elpasolite Cs2KBiF6: theory against experiment

### Volume
| source | value | notes |
|---|---|---|
| experiment | 21.83 Å³/atom | diffraction |
| GGA-PBE | 23.32 Å³/atom | calculated |
| r²SCAN | 22.05 Å³/atom | calculated |
| HSE | 22.7 Å³/atom | calculated |
| r²SCAN+rVV10 | 21.5 Å³/atom | calculated |